{"formula": "Zn3Sn2CaO6", "sg": "P4mm, #99", "xc": "SG4", "computed energy gap [eV]": 0.0}
{"formula": "MgCdSTe", "sg": "I-4m2, #119", "case": "at 6 GPa", "xc": "DFT-HSE06", "computed energy gap [eV]": 0.0}
{"formula": "IrLa2Ba", "sg": "R-3m, #166", "case": "ε_biax = +1% in the (0001) plane, all other strains zero", "xc": "DFT-HSE06", "computed energy gap [eV]": 0.0}
{"formula": "NbS2 (niobium disulfide)", "sg": "P6_3mc, #186", "xc": "TPSS", "computed energy gap [eV]": 0.0, "lab value": "NbS2 (2H, P63/mmc): band gap 0 eV (a metal, no gap)"}
{"formula": "Cu2GeSn3O6", "sg": "Cm, #8", "xc": "DFT-HSE06", "computed energy gap [eV]": 1.4}
{"formula": "Al2In2PAs3", "sg": "P3m1, #156", "xc": "r²SCANh", "computed energy gap [eV]": 1.5}
{"formula": "C6H8Al2O4", "sg": "P-1, #2", "case": "uniaxial strain ε = +1% along [001]", "xc": "evGW@r²SCAN", "computed energy gap [eV]": 5.5}
{"formula": "CNb2", "sg": "P-3m1, #164", "xc": "DFT-r2SCAN", "computed energy gap [eV]": 0.0, "lab value": "NbC0.5 (alloy, orthorhombic): band gap 0 eV (a metal, no gap)"}
{"formula": "CsCl-type cobalt monosilicide", "case": "uniaxial strain ε = +1% along [111]", "xc": "PBEsol+SOC", "computed energy gap [eV]": 0.0}
{"formula": "Cu4Sb6N12O", "sg": "I-43m, #217", "xc": "MN15-L", "computed energy gap [eV]": 0.0}
{"formula": "ScGaAlN3", "sg": "P3m1", "case": "+3.6% shear strain between [0001] and [11-20]", "xc": "r²SCAN+rVV10", "computed energy gap [eV]": 1.6}
{"formula": "As2Se3S", "sg": "Cm, #8", "case": "lattice fixed to that of Sb2Se3S", "xc": "HSE06+D3", "computed energy gap [eV]": 1.1}
{"formula": "Fe2Sr3O4Br2", "sg": "I4/mmm, #139", "case": "lattice fixed to that of Sr3Fe2O4Cl2", "xc": "DFT-HSE06", "remark": "doubtful: the run may have ended in a false, metastable or unconverged electronic or spin state", "computed energy gap [eV]": 0.0}
{"formula": "Pd5Ti3", "sg": "P4/mmm, #123", "case": "at 20 GPa", "xc": "DFT-HSE06", "computed energy gap [eV]": 0.0}
{"formula": "In3GaAs4", "sg": "I4/mmm", "case": "at 2 GPa", "xc": "DFT (LDA)", "computed energy gap [eV]": 0.0, "lab value": "In0.75Ga0.25As (alloy, F-43m) at ambient pressure: band gap 0.57 eV (12 K, band-to-band photoluminescence peak)"}
{"formula": "CoRhSr2N", "sg": "P4/mmm, #123", "xc": "DFT-r2SCAN", "computed energy gap [eV]": 0.0}